1. V₄CoNi₃Si₄ (space group Pmm2): DFT (PBEsol) volume per atom 13.2 Å^3/atom
2. r-TiAl₂, +2% (001) biaxial strain: DFT (r2SCAN) volume per atom 16.1 Å^3/atom; vs experiment: unstrained TiAl2 (Cmmm): volume 16.09 Å³/atom (diffraction)
3. TaNb₂MoAs₄ (space group Pmm2): PET-OMAD-S (machine-learned potential) volume per atom 16.8 Å^3/atom
4. Ba₂Zn₇Tl (space group P4̄m2): DFT (PBEsol) volume per atom 22.2 Å^3/atom
5. PdTe (space group Fm3̄m), +0.5% (001) biaxial strain: r2SCAN+rVV10 volume per atom 21.5 Å^3/atom; vs experiment: unstrained PdTe (P63/mmc): volume 21.17 Å³/atom (diffraction)
6. NaBe₂Zn₂P₃ (space group C2/m), R3̄m-type order, 67% pairs of dissimilar atoms: PET-OMat-S+D3(BJ) (machine-learned potential) volume per atom 15.9 Å^3/atom
7. L10 AuCu (space group P4/mmm), -3% biaxial strain in the (100) plane: hybrid DFT (HSE06) volume per atom 14.6 Å^3/atom; vs experiment: unstrained AuCu (P4/mmm): volume 14.39 Å³/atom (diffraction)
8. C₆H₁₈AlCl₃N₂ (space group Pnma), +1% [100] uniaxial strain: HSE06+D3 volume per atom 10.0 Å^3/atom; vs experiment: unstrained C6H18AlCl3N2 (Pnma): volume 10.38 Å³/atom (203 K, diffraction)